DFT results

With r²SCAN+SOC, we obtain for WAs₂ (space group No. 12) (-1.2% biaxial strain in the (010) plane) a calculated energy gap of 0.00 eV.

Experiment gives unstrained LiInTe2 (chalcopyrite, I-42d) a band gap of 1.46 eV. Calculations on LiInTe₂ (space group No. 164) (-0.75% uniaxial strain along [11-20]) with r²SCAN+rVV10 yield a calculated smallest valence-to-conduction band gap at the same k-point of 1.176 eV.

Calculations on AlSi₃C₃N (space group No. 6) with SCAN+rVV10 yield a calculated smallest valence-to-conduction band gap at the same k-point of 3.733 eV.

Calculations on Rb2CaZnF6 (space group Fm-3m) with r2SCAN (remark: without LO-TO splitting) yield a highest Γ-point phonon frequency of 497 1/cm.

Calculations on Li₂ThGeSeS₃ (space group No. 6) with HSE06 yield a density ρ of 4.628 g/cm³, a mean distance to the closest neighbouring atom of 2.581 Å, a length of lattice vector a of 6.514 Å, a unit cell dimension b of 4.084 Å, a cell parameter along the c axis of 6.910 Å and a lattice parameter β (conventional cell) of 105.5 degrees.

Calculations on InAlB₂P₄ (space group No. 25) (at 5 GPa) with PET-OMat-S (machine-learned potential) yield a volume per atom of 16.2 Å³/atom.

Calculations on MgTiIrAl (space group No. 216) with MACE-MPA-0 (machine-learned potential) yield a volume per atom of 15.3 Å³/atom.

Calculations on Na₂PbSnCl₆ (space group No. 146) with B3LYP+SOC yield a bulk modulus B_0 of 8 GPa.

With PET-OMat-S (machine-learned potential), we obtain for Sc4Bi2AsTe (space group Cmmm) (remark: without LO-TO splitting) a highest Γ-point phonon frequency of 239 1/cm.

Calculations on HfZr₂ (space group No. 191) (-0.5% biaxial strain in the (0001) plane) with r2SCAN yield a strain along the (0001) plane normal of 0.192 %.

Calculations on YScZr (space group No. 156) with PBEsol yield a formation enthalpy of 0.08 eV/atom.

Calculations on Zr₂NiAg (space group No. 225) with PET-OMat-S (machine-learned potential) yield a stiffness matrix element C11 of 118.9 GPa, a stiffness matrix element C12 of 119.7 GPa and a stiffness matrix element C44 of 25.00 GPa.

Calculations on rock-salt TaC (+3% uniaxial strain along [111], other dimensions held) with PBEsol (remark: without LO-TO splitting) yield a highest Γ-point phonon frequency of 530 1/cm.

Calculations on Si₂CGe (space group No. 31) (+2.4% uniaxial strain along [010], other dimensions held) with HSE06 yield a density of states within about 0.2 eV of the Fermi energy of 0.142 states/eV per atom.

With PBEsol, we obtain for AgZn2InSe4 (space group I-42m) (-1.5% biaxial strain in the (001) plane) a calculated energy gap of 0.37 eV.

Calculations on MgAl₂O₄ spinel (+1.2% uniaxial strain along [111]) with RS-DDH yield a calculated energy gap of 8.66 eV.

With r2SCAN, we obtain for MgCdSeTe (space group No. 160) (remark: doubtful) a phonon thermal conductivity along the c-axis at 300 K of 6.356 W/m·K.

With PBEsol, we obtain for ordered ZnS₀.₅Se₀.₅ (space group No. 122) (remark: without LO-TO splitting) a highest Γ-point phonon frequency of 314 1/cm.

With r2SCAN, we obtain for TiTa₇ (space group No. 123) (on the lattice of TiMo7) a density of states within about 0.2 eV of the Fermi energy of 1.300 states/eV per atom.

With HSE06, we obtain for Sc5Ga3N8 (space group Immm) (on the lattice of Sc5Al3N8) a calculated energy gap of 1.73 eV.

As measured, Na2Fe2OSe2 (I4/mmm) has a Debye temperature of 277 K (polycrystal, calorimetric, T^3 term of low-temperature heat capacity). Calculations on Na2Fe2OSe2 (space group I4/mmm) with CHGNet 0.3.0 (machine-learned potential) yield a stiffness matrix element C44 of 5.43 GPa, a Poisson's ratio (Hill) of 0.395, a longitudinal acoustic velocity (polycrystalline average) of 3.919 km s⁻¹, a polycrystalline shear wave velocity of 1.631 km s⁻¹ and an elastic-constant Debye temperature T_D of 208.6 K.

Calculations on TaNi2P2 (space group P-3m1) with WC yield a volume per atom of 13.3 Å³/atom.

With LDA, we obtain for CdZnSSe (space group No. 156) (-2.4% biaxial strain in the (0001) plane, other dimensions held) an E(ε) − E(0) of 13.95 meV/atom and a mean in-plane normal stress in the tension-positive convention of -4.130 GPa.

Calculations on Rb₂AgZrOF₅ (space group No. 107) with LDA yield a conduction-band effective mass of 0.53 m0.

With HSE06, we obtain for Cs₂H₂SSe (space group No. 6) a length of lattice vector a of 4.973 Å, a unit cell dimension b of 5.543 Å, a cell parameter along the c axis of 7.455 Å, a density ρ of 3.118 g/cm³, a mean distance to the closest neighbouring atom of 2.042 Å and a nearest-neighbor distance averaged over Se atoms of 1.468 Å.

Measurements on FeGe (P213) find a volume of 12.89 Å³/atom (diffraction). Calculations on FeGe (space group No. 221) with rVV10 yield a volume per atom of 12.5 Å³/atom.

With r2SCAN, we obtain for Lu₂Zr₂Ag (space group No. 139) (on the lattice of Sc2Zr2Ag) a lowest zone-center optical phonon frequency (negative if imaginary) of 62.85 1/cm.

Calculations on 1T-TaS₂ (+2.4% biaxial strain in the (0001) plane, other dimensions held) with LDA yield a calculated energy gap of 0.00 eV.

Calculations on AgBiSTe (space group No. 160) (on the lattice of NaBiSTe) with HSE06 yield a calculated energy gap of 1.07 eV.

Calculations on MgCdAl₄O₈ (space group No. 216) with r²SCAN+D3(BJ) (remark: doubtful) yield a hole conductivity effective mass (directional harmonic mean) of 1.129 m0.

With BEEF-vdW, we obtain for ZrAuAl (space group P63/mmc) a bulk modulus B_0 of 118 GPa.

Calculations on CdSnGeO₄ (space group No. 26) with PBEsol+U yield a calculated energy gap of 0.53 eV.